Computed values

| crystal | symmetry | system | functional | remark | result | expt. |
|---|---|---|---|---|---|---|
| Zn8S3Se3Te2 | P3m1, No. 156 | - | r2SCAN+D3(BJ)-ATM | - | calculated largest energy gap near the Fermi level 0.844 eV; calculated ε(lowest unoccupied) − ε(highest occupied) 0.844 eV | - |
| kesterite-type ZnCu2GeS4 | - | Na_Ge defect, sublattice concentration 1/4 | hybrid DFT (HSE06) | - | calculated largest energy gap near the Fermi level 1.432 eV; calculated ε(lowest unoccupied) − ε(highest occupied) 0.000 eV | undoped ZnCu2GeS4 (I-4): band gap = 2.07 eV (300 K, optical transmission) |
| BaCu2O2 | I41/amd | Hf substituting for Cu, 1 in 12 | hybrid DFT (HSE06) | doubtful | calculated largest energy gap near the Fermi level 1.137 eV; net spin magnetisation per cell 0.000 μB; largest local spin magnetic moment μ_spin 0.065 μB | - |
| Mn3ZnO7 | R-3, No. 148 | neutral Mn_Zn defect, 44-atom supercell | DFT (r2SCAN) | not the ground state | calculated largest energy gap near the Fermi level 1.187 eV; calculated ε(lowest unoccupied) − ε(highest occupied) 1.187 eV | - |
| La3BiO6 | R-3 | - | hybrid DFT (HSE06) | - | calculated largest energy gap near the Fermi level 3.868 eV; calculated ε(lowest unoccupied) − ε(highest occupied) 3.868 eV | - |
| Cd7S6Se | R3m, No. 160 | - | HSE12s | - | calculated largest energy gap near the Fermi level 1.794 eV; calculated ε(lowest unoccupied) − ε(highest occupied) 1.794 eV | - |
| w-BN | P63mc | Cr substituting for B, 1 in 24 | hybrid DFT (HSE06) | doubtful | calculated largest energy gap near the Fermi level 2.156 eV | undoped BN (hexagonal, P63/mmc): band gap = 5.97 eV (bulk) |
| Cd3Mg3S5Te | Cm, No. 8 | neutral Mg_Cd defect (site 3 of 3), 36-atom supercell | hybrid DFT (HSE06) | - | calculated largest energy gap near the Fermi level 2.165 eV; calculated ε(lowest unoccupied) − ε(highest occupied) 2.165 eV | - |
| ScAlO3 perovskite | Pnma | Mn substituting for Sc, 1 in 8 | hybrid DFT (HSE06) | doubtful | calculated largest energy gap near the Fermi level 2.693 eV | - |
| chalcopyrite CuGaTe2 | I-42d | Ti substituting for Cu, 1 in 8 | hybrid DFT (HSE06) | doubtful: the moment doesn't fit the electron count, so bands are partly filled on this k-mesh | calculated largest energy gap near the Fermi level 1.291 eV; calculated ε(lowest unoccupied) − ε(highest occupied) 0.000 eV; net spin magnetisation per cell 2 μB; largest local spin magnetic moment μ_spin 1.642 μB | CuGaTe2 (I-42d): band gap = 1.24 eV (300 K, p-type) |
| Hf2CuLaN4 | Cmcm, No. 63 | - | r2SCAN50 | - | calculated largest energy gap near the Fermi level 3.258 eV; calculated ε(lowest unoccupied) − ε(highest occupied) 3.258 eV | - |
| Zn2Be2STe3 | P-4m2, No. 115 | - | DFT-PBEsol | - | calculated largest energy gap near the Fermi level 1.240 eV; calculated ε(lowest unoccupied) − ε(highest occupied) 1.240 eV | - |